Computed values

Crystal & Symmetry & System & Functional & Remark & Result & expt. \\
\hline
PtAg$_{3}$F$_{7}$ & Cm, monoclinic & neutral Li interstitial, 33-atom supercell, elemental reference states & vdW-DF-C09 & doubtful: it includes the strain energy of another functional's geometry & defect formation energy -2.4 eV & - \\
Bi$_{4}$Sn$_{3}$CdCu$_{4}$ & P$\bar{4}$3m, cubic & - & MS-PBEl & - & density of states within about 0.4 eV of the Fermi level 0.382 states/eV per atom & - \\
Au$_{2}$ZnMgRb$_{2}$Te$_{4}$ & C222, orthorhombic & - & HSE06 & - & computed band gap 2.6 eV & - \\
SnGa$_{3}$Pd$_{4}$Ca$_{2}$ & P$\bar{4}$m2, tetragonal & neutral vacant Ga site (4-fold site), 30-atom supercell, elemental reference states & r2SCAN & - & defect formation energy 1.3 eV & - \\
Au$_{2}$YLaGe$_{2}$ & Imm2, orthorhombic & - & r2SCAN+SOC & - & density of states within about 0.4 eV of the Fermi level 0.393 states/eV per atom & - \\
barium indate & Pmm2, orthorhombic & neutral H interstitial, calculated in a cell of 36 atoms & HSE06 & - & computed widest gap near the Fermi level 0.670 eV; computed gap between filled and empty levels 0.586 eV; net spin moment of the cell 1 μB; largest spin moment on one atom 0.150 μB & Ba2In2O5 (Ima2): optical gap 2.94 eV (at an unstated temperature, by diffuse reflectance spectroscopy, on a polycrystal) \\
Tl2ZnSnSe4 & I-42m & Cd substituting for Zn, 1 in 4 & PET-OMat-S (machine-learned potential) & - & substitution energy 0.1 eV & - \\
KFeAgF6 & C2 & (100) surface, 11.8 Å film & optB88-vdW & - & ionization potential 7.1 eV & - \\